Calculated properties

Crystal & Space group & Theory & Remark & Formation enthalpy [eV atom⁻¹] & expt. \\
\hline
Ta3Nb3Ge2 & R32 & PET-OMAD-S (machine-learned potential) & - & -0.28 & - \\
tetragonal aluminium orthophosphate (AlPO₄) & No. 121 & PBE+D3(BJ) & - & -2.35 & AlPO4 (P3221): formation enthalpy = -1734 kJ/mol, or -2.995 eV/atom (298.15 K, HF solution calorimetry of Juza et al.) \\
cubic AuNi₂Ti & No. 225 & DFT-PBE & - & -0.31 & - \\
rhombohedral AlGaSe₃ & No. 148 & DFT-r2SCAN & doubtful: it includes the strain energy of another functional's geometry & -0.70 & - \\